Simulation summary

## Ta2WMoO11 (space group R3m), free-standing 2D crystal, layer number N = 1
HISS results
calculated band-gap energy: 5.04 eV

## SrFe2ZrO6 (space group Pmn2_1)
r²SCAN results
remark: not the ground state
calculated band-gap energy: 0.00 eV

## Fr2Se (space group Fm-3m), (110) surface, 8.9 Å film
HSE results
calculated band-gap energy: 1.76 eV

## Mg3Zn3B2N6 (space group I4mm)
MN12-SX results
calculated band-gap energy: 1.14 eV

## Ti4CuGa5(101) surface (space group P4/m), 13.1 Å thick layer
r²SCAN results
calculated band-gap energy: 0.00 eV

## TaW4Mo5 (space group P4/mmm)
HSE results
calculated band-gap energy: 0.00 eV

## Cd5ZnO6 (space group C2/m)
HSE results
calculated band-gap energy: 1.02 eV
expt.: Cd5ZnO6 (alloy, Fm-3m): band gap = 1.09 eV (film, ARPES)

## ZnMoO4 (space group P2/c), (001) surface, 4.9 Å film
TASK results
calculated band-gap energy: 4.25 eV
expt.: bulk ZnMoO4 (wolframite, P2/c): band gap = 3.22 eV